Computed values

- In<sub>2</sub>BP<sub>2</sub>As in I-4m2: PBEsol (remark: doubtful) density of electronic states g(E) within roughly 0.2 eV on either side of the Fermi level 0.075 states/eV per atom
- 2H-ZnS, (11-20) in-plane biaxial strain of -1%: PBEsol average volume per atom 19.0 A^3/atom [measured: unstrained ZnS (P63mc): volume 19.81 Å³/atom (diffraction)]
- IrO<sub>2</sub> in P4<sub>2</sub>/mnm, -2.25% biaxial strain in (100), no Poisson relaxation: PBEsol bulk resistivity at room temperature 7.4 micro-ohm cm [measured: unstrained IrO2 (P42/mnm): resistivity 30 μΩ cm (295 K)]
- alpha-Zr in P63/mmc: PBEsol bulk resistivity at room temperature 49.9 micro-ohm cm [measured: resistivity 40 μΩ cm (hcp, 293 K)]
- AlBP<sub>2</sub> in R3m, (11-20) in-plane biaxial strain of -0.5%: PBEsol polycrystalline longitudinal elastic wave velocity v<sub>l</sub> 8.879 km/s, transverse wave speed c<sub>T</sub> in a polycrystalline solid 5.241 km/s, elastic Debye temperature θ<sub>D</sub> 690.6 K
- hcp Re in P6<sub>3</sub>/mmc, (0001) in-plane biaxial strain of +2.4%: PBEsol density of electronic states g(E) within roughly 0.2 eV on either side of the Fermi level 0.921 states/eV per atom, average band velocity magnitude at E<sub>F</sub> 4.488 10⁵ m/s, ħω_p (directional average) 7.210 eV, intraband plasma frequency ω<sub>p</sub> (E ∥ ab) 6.645 eV, c-axis Drude plasma frequency 8.223 eV, bulk resistivity × MFP, directional mean 5.935 10⁻¹⁶ Ω m²
- L10 TiGa: PET-OMAD-S (machine-learned potential) B<sub>0</sub> 114 GPa
- fluorite CdF<sub>2</sub> in Fm-3m, pressurized to 5 GPa: LDA average electron effective mass 0.38 m0 [measured: CdF2 (Fm-3m) at ambient pressure: electron mass 0.4 m_e]
- Cu, (001) in-plane biaxial strain of -2.4%: PBEsol density of electronic states g(E) within roughly 0.2 eV on either side of the Fermi level 0.296 states/eV per atom, average band velocity magnitude at E<sub>F</sub> 10.90 10⁵ m/s, ħω_p (directional average) 9.140 eV, intraband plasma frequency ω<sub>p</sub> (E ∥ ab) 9.121 eV, c-axis Drude plasma frequency 9.178 eV, bulk resistivity × MFP, directional mean 6.440 10⁻¹⁶ Ω m² [measured: unstrained Cu (Fm-3m): plasma energy 8.8 eV (Drude fit to optical data), plasma energy 8.9 eV, plasma energy 8.7 eV (Drude fit with constant interband permittivity)]
- antifluorite Li2Te in Fm-3m, +2.4% uniaxial strain along [111]: HSE06 computed smallest direct gap 3.847 eV
- CuInO<sub>2</sub> in I-42d: PBEsol average volume per atom 13.7 A^3/atom [measured: CuInO2 (R-3m): volume 13.60 Å³/atom (diffraction)]
- cubic perovskite CsCaF<sub>3</sub>, pressurized to 6 GPa: GW (G₀W₀@PBE) computed band-gap energy 11.05 eV
- Ti2MoCN2 in I4mm: PET-OMat-S (machine-learned potential) formation energy -1.02 eV atom⁻¹
- CdHgS<sub>2</sub> in P-4m2: PBEsol crystallographic density D<sub>x</sub> 6.223 g/cm3, average nearest-neighbor distance ⟨d<sub>NN</sub>⟩ 2.532 angstrom, a 4.151 angstrom, c lattice constant 5.841 angstrom, mean bond length between the S site and its 4 nearest neighbours 2.538 angstrom
- TaAl<sub>3</sub> in I4/mmm, same cell size and shape as VAl<sub>3</sub>: PW91 density of electronic states g(E) within roughly 0.2 eV on either side of the Fermi level 0.131 states/eV per atom
- rhombohedral Sb in R-3m, at 1.5 GPa: PBEsol a 4.290 angstrom, c lattice constant 10.86 angstrom, crystallographic density D<sub>x</sub> 7.008 g/cm3, average nearest-neighbor distance ⟨d<sub>NN</sub>⟩ 2.915 angstrom, shortest Sb–neighbor distance in the first coordination shell 2.915 angstrom, distance from antimony to the furthest atom in its first coordination sphere 3.236 angstrom [measured: Sb (R-3m) at ambient pressure: density 6.6 g/cm³ (293 K); Sb (rhombohedral, R-3m) at ambient pressure: a = 4.307, c = 11.273 Å (hexagonal axes)]
- SrAlSiH in P3m1: GLLB-SC hole conductivity effective mass (directional harmonic mean) 0.951 m0
- Ni<sub>3</sub>Cu<sub>3</sub>Sn<sub>2</sub> in P-6m2: MACE-MPA-0 (machine-learned potential) elastic stiffness coefficient c<sub>44</sub> 49.66 GPa, ν<sub>VRH</sub> 0.330, polycrystalline longitudinal elastic wave velocity v<sub>l</sub> 4.609 km/s, transverse wave speed c<sub>T</sub> in a polycrystalline solid 2.322 km/s, elastic Debye temperature θ<sub>D</sub> 324.5 K
- half-Heusler ScNiSb in F-43m: LDA average volume per atom 17.7 A^3/atom
- layered lithium cobalt oxide in R-3m, No. 166, under an applied pressure of 3 GPa: PBEsol (V − V<sub>0</sub>)/V<sub>0</sub> -1.741 %
- 3C-SiC in F-43m, uniaxial strain ∥ [110]: -1%: revPBE+D3(BJ) hole conductivity effective mass (directional harmonic mean) 0.508 m0, E<sub>strain</sub> 1.548 meV/atom, longitudinal stress in uniaxial tension (+) or compression (−) -4.837 GPa [measured: unstrained SiC (3C, F-43m): hole mass 0.45 m_e]
- cassiterite (SnO<sub>2</sub>), (001) in-plane biaxial strain of -1%: revTPSS average volume per atom 12.3 A^3/atom [measured: unstrained SnO2 (P42/mnm): volume 11.91 Å³/atom (diffraction)]
- ZrSc<sub>3</sub>Ru<sub>4</sub> in Im-3m: PBEsol polycrystalline longitudinal elastic wave velocity v<sub>l</sub> 5.744 km/s, transverse wave speed c<sub>T</sub> in a polycrystalline solid 3.016 km/s, elastic Debye temperature θ<sub>D</sub> 397.9 K
- LaVBN in P4/nmm: PET-OMat-S (machine-learned potential) average volume per atom 14.2 A^3/atom
- α-Mg<sub>3</sub>Sb<sub>2</sub>, uniaxial strain ∥ [11-20]: -1.5%: PBEsol E<sub>strain</sub> 0.983 meV/atom, longitudinal stress in uniaxial tension (+) or compression (−) -0.818 GPa
- 2H-CuScO<sub>2</sub> in P6<sub>3</sub>/mmc: PET-OMAD-S (machine-learned potential) G<sub>H</sub> 31.10 GPa, Young's modulus E in the Hill approximation 87.00 GPa, elastic stiffness coefficient c<sub>11</sub> 202.3 GPa, elastic stiffness coefficient c<sub>12</sub> 77.58 GPa, elastic stiffness coefficient c<sub>13</sub> 103.1 GPa, elastic stiffness coefficient c<sub>33</sub> 378.5 GPa
- BaAlGeH in P3m1, -1% biaxial strain in the (0001) plane: LDA (VWN) average electron effective mass 0.26 m0
- hexagonal-diamond Ge, pressurized to 6 GPa: PBEsol G<sub>H</sub> 50.01 GPa, Young's modulus E in the Hill approximation 127.8 GPa, elastic stiffness coefficient c<sub>11</sub> 168.8 GPa, elastic stiffness coefficient c<sub>12</sub> 64.86 GPa, elastic stiffness coefficient c<sub>13</sub> 48.54 GPa, elastic stiffness coefficient c<sub>33</sub> 199.7 GPa [measured: Ge (Fd-3m) at ambient pressure: shear modulus 55.7 GPa (isotropic average), Young's modulus 130.3 GPa (298 K, quasi-isotropic)]
- beta-SrSi<sub>2</sub> in I4<sub>1</sub>/amd: PBE formation energy -0.37 eV atom⁻¹ [measured: formation enthalpy -120.9 kJ/mol (298 K, Knudsen effusion mass spectrometry and weight loss)]
- Al<sub>2</sub>SbP in P-4m2: PBEsol B<sub>0</sub> 67 GPa
- cubic BaCl2 in Fm-3m: PET-OMAD-S (machine-learned potential) G<sub>H</sub> 8.75 GPa, Young's modulus E in the Hill approximation 24.04 GPa, elastic stiffness coefficient c<sub>11</sub> 48.67 GPa, elastic stiffness coefficient c<sub>12</sub> 23.30 GPa, elastic stiffness coefficient c<sub>44</sub> 6.79 GPa, ν<sub>VRH</sub> 0.374
- Ti<sub>2</sub>RuCu in P4/mmm: SevenNet-l3i5 (machine-learned potential) elastic stiffness coefficient c<sub>44</sub> 60.88 GPa, ν<sub>VRH</sub> 0.370, polycrystalline longitudinal elastic wave velocity v<sub>l</sub> 5.644 km/s, transverse wave speed c<sub>T</sub> in a polycrystalline solid 2.567 km/s, elastic Debye temperature θ<sub>D</sub> 351.0 K